ZrMoN2 [P-3m1], ε_[1-100] = +1%, uniaxial by PBE+SOC => near-Fermi-level density of states (DOS, window half-width ≈ 0.2 eV) 0.342 states/eV per atom, average Fermi velocity 3.330 10⁵ m/s
SrBiO2I [Cmcm], ε_[100] = -0.5%, uniaxial by DFT-PBEsol => lattice parameter a 5.821 angstrom, unit-cell edge length b 13.43 angstrom, unit-cell edge length c 5.741 angstrom, volumetric mass density 6.743 g/cm3, ⟨dNN⟩ 2.527 angstrom, shortest Sr nearest-neighbour distance 2.463 angstrom [experiment: SrBiO2I (Cmcm): a = 5.872, b = 13.534, c = 5.736 Å (diffraction, on the paper's own axes)]
ordered NaCl0.75Br0.25 [Pmmm] by DFT (LDA) => heat of formation -1.79 eV per atom
Cu3S2Se [P3m1], at 3 GPa by DFT-PBEsol => C33 133.8 GPa, C44 10.14 GPa, Poisson's ratio (Voigt–Reuss–Hill average) 0.448, longitudinal sound velocity vl (polycrystalline) 4.728 km/s, isotropic aggregate VS 1.454 km/s, ΘD (elastic) 191.0 K
ordered In0.375Ga0.625N [Pm], ε_biax = +1.5% in the (001) plane by DFT-PBEsol => lattice parameter a 5.459 angstrom, unit-cell edge length b 6.712 angstrom, unit-cell edge length c 5.690 angstrom, volumetric mass density 6.412 g/cm3, ⟨dNN⟩ 1.992 angstrom, shortest In nearest-neighbour distance 2.120 angstrom
Cd2ZnCl6, sheet, +3.6% biaxial strain in its plane by SevenNet-0 (machine-learned potential) => lowest zone-centre optic mode frequency (negative when imaginary) 41.70 1/cm
PbBr2 [Cmce], ε_biax = -1% in the (001) plane by rev-vdW-DF2 => volume per atom 36.1 Å3/atom [experiment: unstrained PbBr2 (Pnma): volume = 30.32 Å³/atom (diffraction)]
LiRhGa2 [Fm-3m] by rSCAN => volume per atom 13.6 Å3/atom [experiment: volume = 13.55 Å³/atom (diffraction)]